Computed values

formula  symmetry  case  method  theoretical band gap [eV]  measured
CuAlSeTe  I212121  -  evGW@r2SCAN  1.74  -
CrB-type NbB  Cmcm  (100) surface, 4.9 Å film  optB88-vdW  0.00  bulk NbB (Cmcm): band gap 0 eV (a metal, no gap)
(10-10) Pd2Cu7 surface  P-31m, trigonal  7.8 Å film  r²SCAN  0.00  -
Ba2Au2SnAs  P-6m2  -  GGA-PBEsol  0.00  -
Hf3S4Se2  P31m, trigonal  2D slab, 3 layers  rev-vdW-DF2  0.93  -
Ni5AlS2  I4/mmm, tetragonal  -  rev-vdW-DF2  0.00  -
(11-20) Ti3VCN3 surface  R3m, rhombohedral  4.4 Å film  HSEsol  0.00  -
Sc4CSe3  Cmmm, orthorhombic  -  HSE  0.00  -